compound; symmetry; theory; energy of formation [eV per atom]; experiment
Ba3Au4Zn7; C2/m; r2SCAN; -0.43; -
Sn3SeS3; Cmcm; r²SCAN+rVV10; -0.38; -
Sc8RuSn2; Immm; r2SCAN; -0.47; -
Cu3Ag; Pmmm; r2SCAN; 0.09; -
K4U3TiN8; C2; r2SCAN; -1.16; -
CeGdPd2P2; P-3m1; r2SCAN; -1.37; -
Rb3Ce2BiSe6; C2/m; r²SCAN+rVV10; -1.65; -
La3RhPd; P-1; r2SCAN; -0.66; -
Ni4GeB; C2/c; r2SCAN; -0.24; -
Y3CrO6; R-3; r²SCAN+U; -3.56; -
LaMnO3; P4/mbm; r²SCAN+U; -2.98; LaMnO3 (Pnma): formation enthalpy = -1425 kJ/mol (298.15 K, experimental standard enthalpy)
LiLaBi2; P4/nmm; r²SCAN+rVV10; -0.90; -